First-principles data

GW (G₀W₀@HSE06) predicts that MgZnSSe in Pmm2 has a calculated bandgap of 3.92 eV. HSE gives ScOF in Pnma a calculated bandgap of 6.95 eV. HSE predicts that BiSbO3 in Pna21 has a calculated bandgap of 3.42 eV. HSE gives Li2Ga2Se3Te in C2 a calculated bandgap of 2.95 eV. optB88-vdW predicts that HfNb2CN2 in Immm (in the unit cell of HfZr2CN2) has a calculated bandgap of 0.00 eV. r²SCANh gives 1T-HfS2 (+1.5% axial strain along [11-20] at fixed cross-section) a calculated bandgap of 1.94 eV. Experiment gives unstrained HfS2 (P-3m1) a band gap of 1.96 eV (indirect). HSE predicts that MnIr3Al2 in P-3m1 has a calculated bandgap of 0.00 eV. GGA-PBEsol gives Ti2Ni3Al in P4/mmm a calculated bandgap of 0.00 eV. HSE03 predicts that NiCu4 in I4/m has a calculated bandgap of 0.00 eV. Experimentally, Cu0.8Ni0.2 (alloy) has a band gap of 0 eV (metallic, no gap). rSCAN predicts that Cs3AgMoWO8 in P3m1 (in the unit cell of Cs3NaMoWO8) has a calculated bandgap of 4.20 eV. HSE predicts that FePt2Sb in I4/mmm (remark: doubtful: it relaxed to a cell whose proportions differ from the given one's by over 8%) has a calculated bandgap of 0.00 eV. SOGGA11 gives ScTi3Ag4 in I4mm a calculated bandgap of 0.00 eV. SCAN predicts that InTe in Fm-3m (+4.5% shear strain between [001] and [110]) has a calculated bandgap of 0.00 eV. Measurements on unstrained InTe (I4/mcm) find a band gap of 0.22 eV (polycrystal, optical absorption). sX-LDA predicts that BaHBrCl in Pm (+1% biaxial strain in the (001) plane) has a calculated bandgap of 5.64 eV. HSE predicts that LaAuGaAl2 in Imm2 has a calculated bandgap of 0.00 eV. WC predicts that K2BaSrI6 in R3 has a calculated bandgap of 4.04 eV.